DFT results

[TASK] LaCuF6 (R-3m), on the lattice of AcCuF6: largest spin moment on one atom = 1.164 μB
[HSE06+D3] HfTiS3Se (#6): calculated band gap = 0.8 eV
[r2SCAN+rVV10] Pt10PbGe (#47), lattice fixed to that of Pt10SnPb: density of states within about 0.4 eV of the Fermi level = 0.789 states/eV per atom
[TM] Zr2Sn (P4/nmm): formation energy = -0.6 eV per atom
[RS-DDH] CoBr3 (cobalt tribromide) (#12): calculated band gap = 2.2 eV
[rev-vdW-DF2] Ga2TeSe (P63mc), +0.8% biaxial strain in the (0001) plane: volume = 28 Å³ per atom
[GGA-PBEsol] InSb (indium monoantimonide) (#63), under an applied pressure of 4 GPa: volume = 25 Å³ per atom; vs lab value: InSb (F-43m) at ambient pressure: volume = 33.98 Å³/atom (diffraction)
[r²SCAN] LuNi3Si2 (#191), biaxial ε_∥ = +0.5%, (0001) plane: strain normal to the (0001) plane = -0.292 %
[HSE] IrRhIn4 (P4/mmm) (remark: doubtful: it includes the strain energy of another functional's geometry): formation energy = -0.4 eV per atom
[HSE] Zn4Cd6SeSTe8 (#1), biaxial ε_∥ = -0.5%, (001) plane: calculated smallest direct gap = 1.644 eV
[evGW0@r2SCAN] Li2HgSiS3Se (Cm): calculated smallest direct gap = 3.480 eV
[r²SCAN] In3Ga2N3Sb2 (#44): density = 6.386 g/cm³, mean distance to the nearest neighbour = 2.304 Å, lattice constant a = 3.251 Å, lattice constant b = 3.404 Å, lattice constant c = 36.16 Å, mean distance from the N site to its 4 nearest neighbours = 2.062 Å
[PET-OMat-S (machine-learned potential)] GdCo2Ge2 (#139), lattice fixed to that of NpCo2Ge2 (remark: without LO-TO splitting): highest zone-center phonon = 291 cm⁻¹
[GGA-PBEsol] ScAgAlSn (#47): transverse speed of sound in a polycrystal = 2.657 km/s, elastic Debye temperature = 330.8 K
[rVV10] C18H12Cl4 (#2) (remark: doubtful: the cell isn't fully relaxed): hole mass (harmonic mean over directions) = 0.973 m_e
[HSE] Ta3Co7NiAl (#156): density of states within about 0.4 eV of the Fermi level = 0.383 states/eV per atom, spin polarisation near the Fermi level = -0.78 %, largest spin moment on one atom = 2.101 μB